Computed values

Compound & Symmetry & Method & Result & measured \\
\hline
SnP2S6 & C2 & HSE06+D3 & magnetic moment per atom 0.00 μB/atom & - \\
Cu3BrCl2 & P42/mmc & HSE06 & calculated E_gap 2.54 eV & - \\
LaBi3O4Te2 & P-1 & r2SCAN+D4 & volume 20.6 Å³/atom & - \\
rock salt LaSb & - & r2SCAN+rVV10 & volume 34.8 Å³/atom & volume 33.93 Å³/atom (diffraction) \\
MgIn2Se4 & I-4 & r2SCAN+rVV10 & mass per unit volume 4.80 g/cm³; energy relative to the most stable decomposition products 11 meV per atom; E_coh 3.47 eV per atom & - \\
LiMgN & Pnma & the RPA on formation and cohesion (on PBEsol's orbitals) & E_f (RPA) -0.75 eV per atom; RPA cohesive energy 3.30 eV per atom & - \\
K3SbO4 & Pmn2_1 & r2SCAN & volume 21.9 Å³/atom & - \\
LaZnSn & P-6m2 & r2SCAN & formation energy from the elements -0.72 eV per atom & - \\
K2YCuSb2 & P-4m2 & HSE06 & calculated E_gap 1.69 eV & - \\
Ge2H3Cl2 & R3 & r2SCAN+D4 & formation energy from the elements -0.34 eV per atom & - \\
Ta8V2O7 & I4/mmm & PBE & mass per unit volume 12.67 g/cm³; energy relative to the most stable decomposition products 16 meV per atom; E_coh 7.39 eV per atom; total density of states (TDOS) at EF 0.43 per eV per atom & - \\
RbRhO2 & R-3m & PBE & volume 13.9 Å³/atom & - \\
CuHg2GaTe4 & I-42m & r2SCAN & magnetic moment per atom 0.00 μB/atom & - \\
Ba2AcNbO6 & Fm-3m & PBEsol & volume 16.9 Å³/atom & - \\
LaZnSi & I4_1md & PBE & mass per unit volume 5.70 g/cm³; E_coh 3.93 eV per atom; total density of states (TDOS) at EF 0.79 per eV per atom & - \\
MoO2Cl2 & Fmm2 & r2SCAN+rVV10 & calculated lowest direct bandgap 2.58 eV & - \\
Cs4AuCl3 & Pm-3m & r2SCAN & magnetic moment per atom 0.00 μB/atom & - \\
HfBF & P-3m1 & r2SCAN+rVV10 & formation energy from the elements -2.09 eV per atom & - \\
YbMgPb & Pnma & r2SCAN & calculated E_gap 0.00 eV & - \\
CrVO3 & R32 & r2SCAN+U & magnetic moment per atom 0.00 μB/atom & - \\
SrMgHgSn & F-43m & HSE06 & calculated E_gap 0.16 eV & - \\
Rb3K11Br14 & Imm2 & r2SCAN+rVV10 & calculated E_gap 3.27 eV & - \\
CaCu2AlSe4 & I-42m & PBE & formation energy from the elements -0.76 eV per atom & - \\
Mn3As2 & P-3m1 & r2SCAN & magnetic moment per atom 0.00 μB/atom & Mn3As2 (C2/m): saturation moment per atom 0.1938 μB (magnetometry) \\